We ran DFT (PBE) on hexagonal mercury(II) fluoride (space group P-62m, hexagonal) and found that its theoretical density is 9.71 g/cm^3, its decomposition energy (negative if stable) is 61 meV/atom and its atomization energy per atom is 2.18 eV atom⁻¹. In the lab, HgF2 (Fm-3m) shows a cohesive energy of 2.25 eV per atom (heats of formation).
When Li2Eu2BiSb (space group P21/m) is calculated with r2SCAN meta-GGA, the largest local moment is 6.92 μB, the magnetic polarization J is 1.01 T, the spin polarization ratio at the Fermi energy (absolute value) is 100 % and the E(lowest non-FM order) − E(FM) is 3 meV per magnetic atom.
When Na2CoTiO4 (space group P2/c) is calculated with r2SCAN meta-GGA, the formation enthalpy is -2.27 eV atom⁻¹.
We ran r2SCAN+U on monoclinic CrMoO4 (space group Cm, monoclinic) and found that its net spin moment is 0.67 Bohr magnetons per atom.
We ran r2SCAN meta-GGA on orthorhombic Sr2LaGaO5 (space group Fmmm, orthorhombic) and found that its theoretical density is 5.84 g/cm^3, its decomposition energy (negative if stable) is 4 meV/atom and its atomization energy per atom is 5.71 eV atom⁻¹.
When orthorhombic MgMnVTe3 (space group Amm2, orthorhombic) is calculated with r2SCAN meta-GGA, the largest local moment is 4.40 μB, the magnetic polarization J is 0.00 T and the E(lowest non-FM order) − E(FM) is -102 meV per magnetic atom.
When GdAu4Sn (space group F-43m) is calculated with r2SCAN meta-GGA, the atomic volume is 20.8 Å^3/atom.
When trigonal lithium hexafluoroplatinate(IV) (space group P-31m, trigonal) is calculated with r2SCAN+rVV10, the atomic volume is 11.3 Å^3/atom. In the lab, Li2PtF6 (P21/c) shows a volume of 11.02 Å³/atom (diffraction).
When orthorhombic VPS (space group Pmn2_1, orthorhombic) is calculated with r2SCAN meta-GGA, the theoretical density is 3.82 g/cm^3, the atomization energy per atom is 4.42 eV atom⁻¹ and the N(E_F) is 0.039 per eV per atom.
When RbFe2Cl6 (space group P312) is calculated with r2SCAN+U, the atomic volume is 28.7 Å^3/atom.
We ran r2SCAN meta-GGA on tetragonal La2Mo5O2N7 (space group P4/mmm, tetragonal) and found that its calculated E_g is 0.00 eV.
We ran r2SCAN meta-GGA on orthorhombic RaMn2O4 (space group Cmmm, orthorhombic) and found that its net spin moment is 0.00 Bohr magnetons per atom.
When tetragonal PrFeO3 (space group I4/mmm, tetragonal) is calculated with r2SCAN meta-GGA, the theoretical density is 6.82 g/cm^3 and the decomposition energy (negative if stable) is 59 meV/atom. When PrFeO3 (perovskite, Pnma) is measured, the density is 6.789 g/cm³ (from unit-cell volume).
We ran r2SCAN meta-GGA on hexagonal Hf6PtAs2 (space group P-62m, hexagonal) and found that its formation enthalpy is -0.85 eV atom⁻¹.
We ran HSE06 hybrid DFT on trigonal Rb2PtC4 (space group P-3m1, trigonal) and found that its calculated E_g is 1.88 eV.
We ran r2SCAN+rVV10 on tetragonal Cs2CaTa2O7 (space group I4/mmm, tetragonal) and found that its G-modulus is 55 GPa and its modulus of elasticity is 135 GPa.